Simulation summary

crystal	symmetry	case	method	computed band gap [eV]	experiment
vacancy-ordered double perovskite K2TiCl6	-	-	HSE06	3.43	-
Pb2YbCl6	P21/m	no spin	r²SCAN	0.00	-
ZnHfO3	R-3	-	HSE06	5.69	-
CaAu6Si2	I4/mmm	-	r²SCAN	0.00	-
Nb2Co8Ni13B6	Fm-3m	-	PBEsol	0.00	-
cubic perovskite KMnF3	Pm-3m	-	HSE06	5.10	-
PbZn4HfO8	C2/m	-	r²SCAN	1.19	-
tetragonal Bi1 F1 S2 Sr1	P4/nmm	-	HSE06	1.23	band gap 1.07 eV (tetragonal layered, powder, optical absorption)
triclinic Al1 Mg2 N5 Si2	P1	-	HSE06	5.43	-
tetragonal Br1 F2 Li1 Pb1	P4mm	-	HSE06	4.57	-
rhombohedral CsK2Ag3Sb2 (cesium potassium silver antimonide)	R-3m	-	HSE06	1.58	-
tetragonal MnCuGe (manganese copper germanide)	P4/nmm	-	r²SCAN	0.00	-